DFT results

rhombohedral CrCl3 (R-3) was studied in r2SCAN+U+rVV10, where its average volume per atom equals 22 Å^3/atom. Measurements on CrCl3 (P3212) find a volume of 22.60 Å³/atom (diffraction).